DFT results

Q: What does revM06 give for Ruddlesden–Popper Ti2Sr3O7 in I4/mmm ((001) in-plane biaxial strain of +1.6%, no out-of-plane cell relaxation)?
A: The calculated band gap is 5.36 eV.
As measured, unstrained Ti2Sr3O7 (I4/mmm) has a band gap of 3.22 eV (powder, photoelectrochemical photocurrent spectrum).

Task: estimate the PBEsol result for In2GaAlAs4 in Cm.
Answer: lowest optical phonon at the zone centre (negative if imaginary) 45.82 cm⁻¹

Task: estimate the PBEsol result for Hg2SiS4 in I-42m.
Answer: electron effective mass 0.19 m_e

Task: estimate the HSE06 result for LuScAs2O8 in I-4m2 (remark: without LO-TO splitting).
Answer: highest zone-center phonon 932 cm-1